CaBiS3 in C2/m / HSE06 hybrid DFT / theoretical direct band gap: 2.196 eV
BeSe in P-3m1 / DD-RSH-CAM / theoretical direct band gap: 5.700 eV [experiment: BeSe (zincblende, F-43m): smallest direct gap 5.5 eV (direct gap at zone centre)]
ordered Mg0.5Zn0.5O in P-4m2 / r2SCAN meta-GGA / theoretical direct band gap: 2.235 eV [experiment: Mg0.5Zn0.5O (alloy, P63mc): band gap 4.5 eV (film)]
Ga1 In3 S2 Se2 in Cm, at 3 GPa / DFT-LDA / theoretical direct band gap: 0.670 eV